formula & symmetry & functional & cell volume per atom [A^3/atom] & lab value \\
\hline
LiCuO & I4/mmm & PBEsol & 11 & volume = 11.50 Å³/atom (diffraction) \\